Computed values

* Hf2WIrO8 (Cmmm, No. 65), neutral B at an interstitial site, 24-site supercell: r²SCANh calculated widest gap near the Fermi level 0.256 eV, calculated gap between filled and empty levels 0.000 eV
* Sr2HfSnO6 (I4/m, No. 87), In replacing Sn, sublattice concentration 1/4: r2SCAN meta-GGA lattice constant a 5.733 Å, lattice constant c 8.265 Å, mean distance from the doped site to its 6 nearest neighbours 2.125 Å, change in volume per atom 0.988 %
* SrRuNiO6 (P312, No. 149), (11-20) face, t_film = 5.0 Å: DFT (PBEsol) net moment 0.44 μB/atom
* RhPt5 (P4/mmm): r2SCAN meta-GGA density of states within about 0.4 eV of the Fermi level 1.466 states/eV per atom
* Rb2Na2Mg3CdBi4 (Fmm2, No. 42): r2SCAN meta-GGA shear modulus (Hill average) 9.95 GPa, Young's modulus (Hill average) 25.05 GPa, energy of mixing from RbNaMg2Bi2 and RbNaCd2Bi2 in the P4mm structure -3.239 meV/atom, Poisson's ratio (Hill average) 0.259, longitudinal speed of sound in a polycrystal 2.462 km/s, transverse speed of sound in a polycrystal 1.404 km/s
* LiCuAl2Se4 (I-42m), Ge substituting for Al, 1 in 8: r2SCAN meta-GGA (remark: doubtful) net spin moment of the cell 0.112 μB, largest spin moment on one atom 0.018 μB
* InGa7AsP7 (Pm), far pair: HSE06 hybrid DFT (remark: doubtful: the cells may differ in a second way, such as a distortion that only some of them made, so their differences needn't come from the stated change) interaction energy of the pair (negative for attraction) 0.092 eV
* Cu7Zn (Fm-3m): vdW-DF density of states within about 0.4 eV of the Fermi level 0.273 states/eV per atom
* CoNi2InSb (P-6m2, No. 187), neutral In interstitial, 30 atoms per supercell, pure elements as reference: AM05 (remark: doubtful: it includes the strain energy of another functional's geometry) defect formation energy -0.23 eV
* Gd2O2Te (I4/mmm, No. 139), (1 0 1) face, t_film = 11.2 Å: PBEsol+SOC calculated band gap 0.65 eV
* Ti3Ru2 (P4/mmm, No. 123): r2SCAN meta-GGA density of states within about 0.4 eV of the Fermi level 0.552 states/eV per atom
* La2Ni4GeSi3 (P-4m2, No. 115), neutral Ge-on-Si antisite defect (4-fold site), 30-site supercell: DFT (PBEsol) density of states within about 0.4 eV of the Fermi level 0.643 states/eV per atom
* La2Ni2O5 (C2/c, No. 15): HSE06 hybrid DFT largest spin moment on one atom 1.706 μB
* HfNbRh6 (P4/mmm), neutral Nb-on-Rh antisite (site 2 of 2), 32-atom cell: r2SCAN meta-GGA mean outward shift of the defect site's first shell of neighbours 0.028 Å, largest shift of a host atom 0.176 Å
* Y3Ru2Zn (P4/mmm), (110) surface, 9.6 Å film: DFT-LDA work function 3.22 eV
* K2In2IBr5 (P1, No. 1): HSE06 hybrid DFT energy of mixing from KInI3 and KInBr3 in the R3 structure 4.842 meV/atom
* Sc3In2Te6 (C2/m, No. 12), (0 1 0) face, t_film = 12.3 Å: r2SCAN meta-GGA mean distance to the nearest neighbour 2.893 Å, distance between the film's outermost nuclei 10.91 Å, shortest distance between two atoms 2.758 Å
* zinc-blende HgSe (F-43m), Sn substituting for Se, 25% Sn: r2SCAN meta-GGA (remark: doubtful: the moment doesn't fit the electron count, so bands are partly filled on this k-mesh) net spin moment of the cell 1.325 μB, largest spin moment on one atom 0.256 μB
* Ag8Sn (I4/mmm, No. 139), Cu replacing Ag (next to 10 Ag and 2 Sn), sublattice concentration 1/24: r2SCAN meta-GGA density of states within about 0.4 eV of the Fermi level 0.263 states/eV per atom
* NiCuF6 (R-3, No. 148): r2SCAN meta-GGA (remark: doubtful) lattice constant a 4.815 Å, lattice constant c 12.96 Å, density 4.522 g/cm³, mean distance to the nearest neighbour 1.836 Å, shortest distance between two atoms 1.824 Å
* PtBi2Se (R-3m, No. 166), (11-20) face, t_film = 7.9 Å: HSE06 hybrid DFT calculated band gap 0.00 eV
* Ba2YNbO6 (Fm-3m), (110) surface, 11.9 Å film: r2SCAN meta-GGA calculated band gap 2.96 eV; vs experiment: bulk Ba2YNbO6 (Fm-3m): band gap = 3.8 eV (powder, diffuse reflectance)
* BaPd4Ge4 (I4/m), (001) surface, 4.8 Å film: r2SCAN meta-GGA density of states within about 0.2 eV of the Fermi level 0.160 states/eV per atom
* CoNi2Cu (P4/mmm, No. 123): PBEsol+DMFT largest lasting moment of a d shell in the paramagnet 1.120 μB, largest instantaneous moment of a d shell 1.693 μB
* HfPd (Cmcm, No. 63): BEEF-vdW density of states within about 0.4 eV of the Fermi level 0.762 states/eV per atom
* Sr2CoMoO6 (I4/m, No. 87): DFT-LDA (remark: doubtful: it includes the strain energy of another functional's geometry) energy of formation -2.58 eV/atom; vs experiment: formation enthalpy = -2423 kJ/mol (powder, 298.15 K, drop solution calorimetry)
* Ru2Co (P-3m1): DFT (PBEsol) volume 12.4 Å³/atom
* MgHf2Ni2 (P4/mbm, No. 127): r²SCAN+rVV10 volume 16.5 Å³/atom
* Ni2CuAl2 (R3m, No. 160): EAM (force field) (remark: doubtful: it relaxed to a cell whose proportions differ from the given one's by over 8%) shear modulus (Hill average) 25.93 GPa, Young's modulus (Hill average) 68.80 GPa, elastic constant C11 105.9 GPa, elastic constant C12 46.49 GPa, elastic constant C13 39.60 GPa, elastic constant C33 134.3 GPa
* SrInP (P3m1), neutral In vacancy, 27-atom cell, from the pure elements: SevenNet-0+D3(BJ) (machine-learned potential) defect formation energy 0.04 eV
* HgZn4Te5 (Imm2, No. 44), (0 1 0) face, t_film = 10.9 Å: r²SCAN+rVV10 electron affinity 3.64 eV
* RhCo, film with its surfaces parallel to the (110) planes, ~9 Å thick ({100} of the parent cubic lattice): DFT (PBEsol) lattice constant a 3.545 Å, lattice constant b 3.679 Å, mean distance to the nearest neighbour 2.505 Å, height between the outermost atoms 7.433 Å